Calculations on NpAsTe (P4/nmm) (+1% [001] uniaxial strain) with r2SCAN+SOC yield a density of states within about 0.2 eV of the Fermi level of 0.936 states/eV per atom, a largest spin moment on one atom of 3.454 μB and a largest orbital moment on one atom, in size of 2.043 μB.

With PBEsol, we obtain for CdMgSeTe (R3m) a mean electron effective mass of 0.12 m_e.

With PBEsol, we obtain for Ti6Co5Ir (Immm) a volume of 13.1 Å³/atom.

With PBEsol, we obtain for CuHSe (Ama2) (remark: doubtful: the gap is so narrow that the bands may be inverted) a hole mass (harmonic mean over directions) of 0.133 m_e.

Calculations on Pt6Cu2Zn (Fmmm) with HSE06 yield a calculated band gap of 0.00 eV.

With r2SCAN, we obtain for CaSe (P6_3/mmc) a volume of 26.6 Å³/atom.

With LDA, we obtain for C8H12S4 (P-1) (at 1.5 GPa) (remark: doubtful) a mean electron effective mass of 1.95 m_e.

Calculations on MgAlInGeO6 (R3) (on the lattice of MgAlInSnO6) with HSE06 yield a calculated band gap of 4.18 eV.

Calculations on ZnInAsTe (R3m) with PBEsol (remark: doubtful: the gap is so narrow that the bands may be inverted) yield a hole mass (harmonic mean over directions) of 0.279 m_e.

Calculations on PuRh3 (Pm-3m) (+1.2% biaxial strain in the (111) plane) with PET-OMat-S (machine-learned potential) yield a lowest optical phonon at the zone centre (negative if imaginary) of 104.1 cm⁻¹.

With r2SCAN, we obtain for Cu2GaAlSe4 (Aem2) an energy relative to the I-42m order of 27.07 meV/atom.

With DD-r2SCANH, we obtain for Si10H16O5 (P1) (at 2 GPa) a calculated smallest direct gap of 5.324 eV.

Calculations on Na4SrAs2 (R-3m) with r2SCAN yield a hole mass (harmonic mean over directions) of 0.617 m_e.

Calculations on TiCoAl (P-62m) with r2SCAN yield a net magnetic moment of 0.07 μB/atom.

Calculations on Ni2W2S3Se5 (P3m1) with r2SCAN+rVV10 yield a volume of 19.0 Å³/atom.

Calculations on LiNbCoAl (P4_2/mmc) with MS0 (remark: doubtful: it includes the strain energy of another functional's geometry) yield an energy relative to the F-43m order of 153.2 meV/atom.

With PBEsol, we obtain for Hf3PAs (Cmcm) (remark: without LO-TO splitting) a highest zone-center phonon frequency of 350 cm-1.

With SevenNet-0 (machine-learned potential), we obtain for LiNi2 (Fd-3m) a bulk modulus of 149 GPa.

Calculations on PdAu3Ga6 (P3m1) (at 16 GPa) with LDA yield a density of states within about 0.2 eV of the Fermi level of 0.270 states/eV per atom.

With r2SCAN, we obtain for Ca2MgSi2O7 (P-421m) an elastic constant C33 of 166.2 GPa, an elastic constant C44 of 30.52 GPa, a Poisson's ratio (Hill average) of 0.313, a longitudinal speed of sound in a polycrystal of 7.232 km/s, a transverse speed of sound in a polycrystal of 3.770 km/s and an elastic Debye temperature of 537.7 K. Experimentally, it has a C33 of 151 GPa (295 K, piezoelectric resonance) and a C44 of 30 GPa (295 K, piezoelectric resonance).

Calculations on Co4PtCu (Pmm2) with BEEF-vdW yield a net magnetic moment of 1.19 μB/atom.

Calculations on α-Bi2SeO5 (Aem2) with HSE06+D3(BJ) yield a calculated smallest direct gap of 4.117 eV.

Calculations on NbSn4S6Se4 (P3m1) (under +1.2% shear between [11-20] and [1-100]) with LDA yield a density of states within about 0.4 eV of the Fermi level of 0.197 states/eV per atom.

Calculations on Sr2PdLi (P4/mmm) with PBEsol yield a formation energy of -0.24 eV/atom.

With PBEsol, we obtain for WP4 (C2/c) an elastic Debye temperature of 521.0 K.

Calculations on Co2PtNi2Al5 (P4mm) with r2SCAN yield a formation energy of -0.66 eV/atom.

Calculations on Ca5Al4Sn (P4/mmm) with MACE-MPA-0 (machine-learned potential) yield a shear modulus (Hill average) of 26.98 GPa, a Young's modulus (Hill average) of 64.97 GPa, an elastic constant C11 of 55.56 GPa, an elastic constant C12 of 24.43 GPa, an elastic constant C13 of 28.41 GPa and an elastic constant C33 of 55.78 GPa.

Calculations on TaMoN (P4/nmm) (-2% [001] uniaxial strain) with PET-OMAD-S (machine-learned potential) yield an energy relative to the unstrained cell of 7.514 meV/atom and a uniaxial stress, positive in tension of -9.953 GPa.

With PBE0@PBE, we obtain for CdTeO4 (Pmn21) a calculated smallest direct gap of 3.554 eV.

Calculations on Ta2W6NbCo (Amm2) with HSE06 (remark: doubtful: it includes the strain energy of another functional's geometry) yield a formation energy of -0.02 eV/atom.

Calculations on RuNiCu5Al (Pmm2) with r2SCAN yield a volume of 11.9 Å³/atom.

Calculations on Zr2NiSbP (P6_3/mmc) (+1.2% (0001) biaxial strain) with v2-sregTM yield a density of states within about 0.2 eV of the Fermi level of 0.552 states/eV per atom.